Computed values

Within DFT-PBEsol, Y3NO3 [R-3m] is found to have an electron effective mass of 0.55 m0.

KVOBr$_{3}$Cl [P1] ((001) plane strained biaxially by +1.5%, remaining dimensions unchanged) was studied in DFT-r2SCAN, where its softest optical mode frequency at q = 0 (negative if unstable) equals 48.31 cm⁻¹.

Ti$_{2}$FeIr$_{2}$PdAl$_{2}$ [P$\bar{4}$m2] (+2% equibiaxial strain in (001)) was studied in LAK, where its calculated band gap equals 0.00 eV.

Cs$_{2}$TiTeO$_{6}$ [Fm$\bar{3}$m] was studied in DFT-HSE06, where its formation energy equals -1.57 eV atom⁻¹.

Sc$_{6}$CuAuIn$_{4}$ [I4/mmm] (-3% equibiaxial strain in (001)) was studied in DFT-r2SCAN, where its strain along the (001) plane normal equals 4.429 %.

Within DFT-HSE06, NbMnRuIr [F$\bar{4}$3m] ((111) plane strained biaxially by +1%, remaining dimensions unchanged) is found to have a net spin moment of 1.24 μB per atom.

Within HSE12s, BaZn$_{3}$O$_{4}$ [Cmmm] (remark: without LO-TO splitting) is found to have a highest optical phonon frequency at Γ of 637 cm⁻¹.

As measured, unstrained Au (Fm-3m) has a volume of 16.88 Å³/atom (293 K, diffraction). Au (gold) [Fm$\bar{3}$m] ([001] axis strained uniaxially by -3%) was studied in OFR2 (remark: doubtful: the k-mesh, or the interpolation on it, may be too coarse), where its volume per atom equals 17.2 Å^3/atom.

Within DFT-r2SCAN, HfZrC2 [Pmmn] is found to have an a of 3.306 Å, a cell parameter along the b axis of 4.676 Å, a c lattice constant of 6.613 Å, a theoretical density of 9.542 g/cc and a ⟨d$_{NN}$⟩ of 2.327 Å.

Within optB88-vdW, tetragonal scheelite BiVO4 [I41/a] (+3% biaxial strain in the (110) plane, other dimensions held) is found to have a strain-induced change in total energy of 18.34 meV per atom and an average in-plane normal stress (+ tensile, − compressive) of 6.016 GPa.

Within optB88-vdW, HfRu$_{2}$Ga [Immm] is found to have a density of electronic states g(E) within roughly 0.4 eV on either side of the Fermi level of 0.861 states/eV per atom.

HfGeO$_{4}$ (hafnium germanate) [Cmmm] (+1% equibiaxial strain in (001)) was studied in DFT-r2SCAN, where its softest optical mode frequency at q = 0 (negative if unstable) equals 146.2 cm⁻¹.

Within DFT-r2SCAN, MoPt [Pmma] ((010) plane strained biaxially by -2.4%, remaining dimensions unchanged) is found to have a density of electronic states g(E) within roughly 0.2 eV on either side of the Fermi level of 0.668 states/eV per atom, an average electron speed at the Fermi level of 3.920 10⁵ m/s, a strain-induced change in total energy of 42.57 meV per atom and an average in-plane normal stress (+ tensile, − compressive) of -19.81 GPa.

Within MS-B86bl, CV$_{2}$ [P$\bar{3}$m1] ([11$\bar{2}$0] axis strained uniaxially by +1.2%) is found to have a density of electronic states g(E) within roughly 0.2 eV on either side of the Fermi level of 0.500 states/eV per atom, an average electron speed at the Fermi level of 2.853 10⁵ m/s, a strain-induced change in total energy of 2.572 meV per atom and a uniaxial stress (tension positive) of -0.644 GPa.

BaPtCu$_{4}$ [P$\bar{6}$m2] was studied in PET-OMAD-S (machine-learned potential), where its bulk elastic modulus equals 96 GPa.

Within PET-OMat-S (machine-learned potential), LaTeO$_{3}$F [P$\bar{1}$] is found to have a volume per atom of 20.5 Å^3/atom.